Calculated properties

formula  symmetry  case  experiment  theory  calculated energy band gap [eV]
BaZnAgSnGe  Imm2  -  -  HSEsol  0.00
GaS  R-3m  -  GaS (3-layer polytype, R-3m): band gap = 2.55 eV (film, room-temperature photoluminescence)  HSE06+D3  2.58
TiNi4  I4/m  -  -  optB88-vdW  0.00
KNO3  R32  -  -  DFT-HSE06  5.15
cinnabar-type CdTe  P3121  +1% uniaxial strain along [1-100]  unstrained CdTe (zincblende, F-43m): band gap = 1.56 eV (300 K)  DFT-HSE06  0.86
NaGaIn2F6  R-3m  -  -  DD-PBE0  5.11
Al3B2P3N2  R3m  -  -  optB86b-vdW  0.00
Ni5Pb  Cmmm  -  -  vdW-DF-cx+SOC  0.00
Be2Al2Si2P5N  P1  -  -  DFT-HSE06  1.72
CsKAuP  P21/m  -  -  DFT-HSE06  1.34
MgCd2SeTe2  Cm  at 4 GPa  -  DD-r2SCANH  2.51
Si4GePd3  R3  -  -  BLYP  0.00
LaRhGe  P4/nmm  -  -  DFT-HSE06  0.00
Ba2Pd3  Immm  -  -  HISS  0.00
Cd5STeSe3  P1  -  -  DFT-HSE06  1.51
Al7P2As3Sb2  R3m  -  -  DFT-HSE06  1.00